{"formula": "cesium niobate", "sg": "P-1", "case": "(100) slab", "xc": "r2SCAN+rVV10", "surface energy [J/m2]": 0.28}
{"formula": "LaOSe", "sg": "Cmce", "xc": "DFT (r2SCAN)", "net moment [μB/atom]": 0.00}
{"formula": "Y₃Pd₄", "sg": "R-3", "xc": "DFT (r2SCAN)", "energy of formation [eV/atom]": -0.93, "experimental value": "formation enthalpy = -650 kJ/mol (give or take 0.038, by direct-synthesis calorimetry)"}
{"formula": "GaRhF₆", "sg": "R-3", "xc": "PET-OMat, on slabs that it relaxed and DFT didn't", "mean surface energy of the equilibrium shape, from slabs that a learned potential alone relaxed [J/m²]": 0.68, "share of the equilibrium shape on its main form of face, from slabs that a learned potential alone relaxed [%]": 76, "flatness of the equilibrium shape, from slabs that a learned potential alone relaxed": 1, "elongation of the equilibrium shape, from slabs that a learned potential alone relaxed": 1.05, "sphericity of the equilibrium shape, from slabs that a learned potential alone relaxed": 0.88}
{"formula": "PH3 on Zn in MgO(001)", "xc": "VASP (PBE-D3)", "binding energy [eV]": 0.219}
{"formula": "NdNiSb₂", "sg": "P4/nmm", "case": "face: (0 0 1)", "xc": "r2SCAN, with faces that a learned potential relaxed and DFT didn't", "formation energy of a 5 nm particle, from slabs that a learned potential relaxed and DFT didn't [eV per atom]": -0.604}
{"formula": "BaRu₂AsP", "sg": "P4/mmm", "case": "(001) slab", "xc": "DFT (r2SCAN)", "work function [eV]": 1.41}
{"formula": "MoTe₂ doped to 10^19.7 cm⁻³ with niobium and grown at 800 °C with the anion chemical potential a fraction 1 of the way from the anion-poor to the anion-rich limit", "xc": "HSE06 with charged-cell correction", "acceptor level [eV]": 0.108}